First-principles data

crystal  space group  system  method  remark  result  measured
Ca2AlNbO6  P21/c  -  r2SCAN0  -  electronic permittivity 3.82  -
monazite neodymium orthophosphate  -  -  PBE0  -  volume 12.3 Å³/atom  volume 12.14 Å³/atom (diffraction)
Sr2SnSe5  #18  -  RPBE  -  calculated least direct gap 1.01 eV  -
Y-123 (Y-123)  -  -  revPBE+D3  the same as without the splitting, since it is a metal in revPBE+D3  highest phonon at Γ with LO-TO splitting 584 cm⁻¹  -
bismuth zinc oxyborate  #32  -  revPBE+D3  -  energy of formation -1.75 eV/atom  -
lawsonite (CaAl2Si2O7(OH)2·H2O)  #63  -  MS2  -  energy of formation -2.42 eV/atom  formation enthalpy -4859 kJ/mol for CaAl2Si2O7(OH)2(H2O) (lawsonite, 298 K)
K2CuNbS4  #70  on the r2SCAN+rVV10 structure  CAM-B3LYP  -  calculated band gap 5.81 eV  -
tetragonal strontium dicarbide  -  -  HSEsol  -  lattice constant a 4.056 Å; lattice constant c 6.741 Å  a = 4.12, c = 6.72 Å (CaC2 type)